DFT results

| compound | symmetry | case | method | remark | result | measured |
|---|---|---|---|---|---|---|
| Ga2SeSTe | Cc | +3% shear strain between [010] and [001] | r²SCAN | - | E<sub>onset</sub> (α = 10 μm⁻¹) 2.856 eV; reflectance R at λ = 589 nm 23.66 %; refractive index n (λ = 589 nm) 2.894; imaginary part of the refractive index at 589 nm 0.000; refractive index n (λ = 193 nm) 1.988; imaginary part of the refractive index at 193 nm 1.979 | - |
| MgAl2O4 spinel | Fd-3m | - | r²SCAN-L | doubtful: the k-mesh, or the interpolation on it, may be too coarse | E<sub>onset</sub> (α = 10 μm⁻¹) 6.146 eV | - |
| LaSiO | R-3m | - | r²SCAN | - | E<sub>onset</sub> (α = 10 μm⁻¹) 1.772 eV; reflectance R at λ = 589 nm 35.05 %; refractive index n (λ = 589 nm) 3.595; imaginary part of the refractive index at 589 nm 1.012; refractive index n (λ = 193 nm) 1.827; imaginary part of the refractive index at 193 nm 1.696 | - |
| AgC4P3 | Ima2 | - | rev-vdW-DF2 | - | E<sub>onset</sub> (α = 10 μm⁻¹) 0.624 eV; reflectance R at λ = 589 nm 31.42 %; refractive index n (λ = 589 nm) 2.537; imaginary part of the refractive index at 589 nm 1.512; refractive index n (λ = 193 nm) 1.419; imaginary part of the refractive index at 193 nm 0.878 | - |
| tetragonal bismuthyl bromide | P4/nmm | -4.5% biaxial (001) strain at constant perpendicular cell length | evGW0@r²SCAN | - | E<sub>onset</sub> (α = 10 μm⁻¹) 5.256 eV; reflectance R at λ = 589 nm 17.59 %; refractive index n (λ = 589 nm) 2.445; imaginary part of the refractive index at 589 nm 0.000; refractive index n (λ = 193 nm) 3.475; imaginary part of the refractive index at 193 nm 1.521 | BiOBr (layered BiOBr, P4/nmm): refractive index 2.2 (nanostructure, at 1550 nm, in the basal plane, spectral ellipsometry) |
| Al3GaP4S12Se4 | P1 | - | Hartree-Fock | - | E<sub>onset</sub> (α = 10 μm⁻¹) 10.40 eV; reflectance R at λ = 589 nm 8.553 %; refractive index n (λ = 589 nm) 1.827; imaginary part of the refractive index at 589 nm 0.000; refractive index n (λ = 193 nm) 1.976; imaginary part of the refractive index at 193 nm 0.000 | - |
| Zn3Al2S5Se | R3 | +1% biaxial strain in the (0001) plane | revPBE0 | - | E<sub>onset</sub> (α = 10 μm⁻¹) 5.062 eV; reflectance R at λ = 589 nm 14.39 %; refractive index n (λ = 589 nm) 2.223; imaginary part of the refractive index at 589 nm 0.000; refractive index n (λ = 193 nm) 3.295; imaginary part of the refractive index at 193 nm 0.860 | - |
| alpha-silver aluminum oxide | - | ε_[11-20] = +1.5%, uniaxial | r²SCAN | - | E<sub>onset</sub> (α = 10 μm⁻¹) 3.390 eV; reflectance R at λ = 589 nm 17.57 %; refractive index n (λ = 589 nm) 2.443; imaginary part of the refractive index at 589 nm 0.000; refractive index n (λ = 193 nm) 0.922; imaginary part of the refractive index at 193 nm 1.122 | - |